DFT results

formula & symmetry & theory & volume [Å³ per atom] & measured \\
\hline
HfTi$_2$N$_4$ & Cmcm, No. 63 & r²SCAN+rVV10 & 10.2 & - \\
Sr$_8$Y$_4$CuW$_3$O$_{24}$ & P$\bar{1}$, No. 2 & r²SCAN+U+rVV10 & 13.8 & - \\
Ba$_2$(O$_2$)F$_2$ & C2/m, No. 12 & r²SCAN+rVV10 & 17.7 & - \\
Ag2CdGeTe4 & I-4 & r²SCAN+rVV10 & 31.7 & - \\
Pr$_2$SnSi$_2$Se$_8$ & Cc, No. 9 & r²SCAN & 27.6 & - \\
Cu$_7$Mn$_{11}$O$_{24}$ & P1, No. 1 & r²SCAN+U & 10.4 & - \\
Hf$_2$ZrN$_4$ & Pnma, No. 62 & r²SCAN+rVV10 & 11.5 & - \\
Hf$_5$Ge$_3$ & P6$_3$/mcm, No. 193 & GGA-PBEsol & 18.6 & - \\
AgFe$_2$GaTe$_4$ & I$\bar{4}$2m, No. 121 & r²SCAN+rVV10 & 28.7 & - \\
Ni2InGe & P21/m & r²SCAN+rVV10 & 15.0 & - \\
Na2NiH5 & P4/nmm & r²SCAN & 10.8 & - \\
TaCo4Be3 & P4/mmm & r²SCAN & 10.0 & - \\
Mn$_5$Ga$_2$B$_2$ & Cmce, No. 64 & r²SCAN & 11.5 & - \\
Ca$_2$MoO$_4$ & Pbca, No. 61 & r²SCAN & 13.1 & - \\
RbBS2 & R-3c & r²SCAN & 27.6 & volume = 26.48 Å³/atom (diffraction) \\
Zr$_4$CoN$_2$ & Cmcm, No. 63 & r²SCAN & 15.0 & - \\